{"formula": "(100) WMoC₂ surface", "sg": "No. 44", "case": "thickness t = 7.2 Å", "xc": "EV93", "WF [eV]": 3.93}
{"formula": "Rh5NiIn6", "sg": "P2/m", "case": "neutral Ni-on-In antisite (next to 6 In, 2 Ni and 6 Rh), 24-atom cell, from the pure elements", "xc": "TM", "remark": "doubtful: it includes the strain energy of another functional's geometry", "formation enthalpy [eV]": 1.41}
{"formula": "Ti5Co3", "sg": "P4/mmm", "case": "W substituting for Ti (site 1 of 3), 1 in 20", "xc": "DFT-PBEsol", "near-Fermi-level density of states (DOS, window half-width ≈ 0.4 eV) [states/eV per atom]": 1.053, "spin polarization ratio near the Fermi energy [%]": 1.65, "largest atomic spin magnetic moment [Bohr magnetons]": 0.460}
{"formula": "Fe₃CoN₄", "sg": "No. 215", "xc": "DFT-PBEsol", "volume [Å³/atom]": 9.1}
{"formula": "TiSnPtS6", "sg": "R3", "xc": "r2SCAN+D3(BJ)", "cell length a [Å]": 6.124, "lattice constant c [Å]": 17.27, "ρ_calc [g/cm^3]": 4.919, "average nearest-neighbor distance [Å]": 2.411, "mean interlayer distance [Å]": 5.758}
{"formula": "NaPrTiO4", "sg": "P4/nmm", "xc": "r2SCAN+SOC", "near-Fermi-level density of states (DOS, window half-width ≈ 0.4 eV) [states/eV per atom]": 0.406, "largest atomic spin magnetic moment [Bohr magnetons]": 1.829, "max. abs. orbital moment on a single atom [Bohr magnetons]": 0.686}
{"formula": "Sr2Zn3Al4Si", "sg": "P-4m2", "xc": "HISS", "near-Fermi-level density of states (DOS, window half-width ≈ 0.4 eV) [states/eV per atom]": 0.265}
{"formula": "(110) Heusler ScAu₂Al surface", "case": "thickness t = 4.6 Å", "xc": "r2SCAN+D3(BJ)", "WF [eV]": 4.09}
{"formula": "MgZn2O3", "sg": "Amm2", "case": "Sn substituting for Zn (site 3 of 4), 1 in 8", "xc": "TASK", "calculated largest spacing between adjacent energy levels near the Fermi level [eV]": 1.587, "calculated HOMO-LUMO gap [eV]": 1.587, "measured": "MgZn2O3 (alloy, P63mc): band gap = 3.99 eV (film, optical transmission)"}
{"formula": "ZrCuAl", "sg": "P-62m", "case": "(10-10) surface, 22.7 Å film", "xc": "DFT-PBEsol", "surface energy σ [J m-2]": 2.22}
{"formula": "ZnBF5", "sg": "C2/c", "case": "Cd substituting for Zn, 1 in 4", "xc": "DFT-PBEsol", "calculated largest spacing between adjacent energy levels near the Fermi level [eV]": 5.014, "calculated HOMO-LUMO gap [eV]": 5.014}
{"formula": "B3 beryllium telluride", "case": "As-for-Be substitution (As_{Be}), 1 out of 27", "xc": "rSCAN", "calculated largest spacing between adjacent energy levels near the Fermi level [eV]": 1.062, "calculated HOMO-LUMO gap [eV]": 0.000, "measured": "undoped BeTe (F-43m): band gap = 2.8 eV"}
{"formula": "(110) Ru₂CoNi₂Al₅ surface", "sg": "No. 99", "case": "thickness t = 8.3 Å", "xc": "DFT-HSE06", "calculated electronic band gap [eV]": 0.00}
{"formula": "Ti₂SbTe₂", "sg": "No. 166", "case": "neutral Te vacancy (V_{Te}), 35-atom supercell", "xc": "rVV10", "near-Fermi-level density of states (DOS, window half-width ≈ 0.4 eV) [states/eV per atom]": 0.961}
{"formula": "(101) MgLa₄Cu surface", "sg": "No. 123", "case": "thickness t = 10.6 Å", "xc": "EV93", "near-Fermi-level density of states (DOS, window half-width ≈ 0.2 eV) [states/eV per atom]": 1.301}
{"formula": "Sr₂Pt₃Zn₄In", "sg": "No. 21", "case": "Ni-for-Zn substitution (Ni_{Zn}) (site 1 of 3), 1 out of 12", "xc": "DFT (LDA)", "near-Fermi-level density of states (DOS, window half-width ≈ 0.4 eV) [states/eV per atom]": 0.441}
{"formula": "Sc8Ge3BiTe4", "sg": "R-3m", "case": "neutral Ge-on-Te antisite (site 2 of 2), 32-atom cell, from the pure elements", "xc": "r2SCAN-L", "remark": "doubtful: it includes the strain energy of another functional's geometry", "formation enthalpy [eV]": 1.83}
{"formula": "Sc4AgAl3", "sg": "Pmmm", "case": "neutral Sc-on-Al antisite (site 1 of 2), 32-atom cell, from the pure elements", "xc": "DFT (LDA)", "remark": "doubtful: it includes the strain energy of another functional's geometry", "formation enthalpy [eV]": 0.82}
{"formula": "beta-tridymite silicon dioxide", "sg": "No. 194", "xc": "DFT-PBEsol", "E_f [eV per atom]": -2.87, "measured": "SiO2 (alpha quartz, P3121): formation enthalpy = -910.94 kJ/mol"}
{"formula": "IrBi₃O₇", "sg": "No. 63", "case": "N-for-O substitution (N_{O}) (site 2 of 4), 1 out of 28", "xc": "DFT-PBEsol", "near-Fermi-level density of states (DOS, window half-width ≈ 0.4 eV) [states/eV per atom]": 0.303}
{"formula": "red lead (Pb₃O₄)", "case": "As-for-Pb substitution (As_{Pb}) (6-fold site), 1 out of 12", "xc": "DFT-HSE06", "remark": "doubtful: it includes the strain energy of another functional's geometry", "ΔE_sub [eV]": -0.52}
{"formula": "Ge", "sg": "P43212", "case": "Be substituting for Ge (site 2 of 2), 1 in 24", "xc": "DFT-HSE06", "remark": "doubtful: it includes the strain energy of another functional's geometry", "ΔE_sub [eV]": 2.14}
{"formula": "AuAg₅Te₈", "sg": "No. 82", "case": "neutral Ag self-interstitial (Agᵢ), 28-atom cell, μi = μi(pure element)", "xc": "DFT-HSE06", "remark": "doubtful: it includes the strain energy of another functional's geometry", "formation enthalpy [eV]": 0.18}
{"formula": "3R-niobium diselenide", "case": "Cl-for-Se substitution (Cl_{Se}) (site 1 of 2), 1 out of 32", "xc": "BEEF-vdW", "remark": "doubtful: it includes the strain energy of another functional's geometry", "ΔE_sub [eV]": -1.01}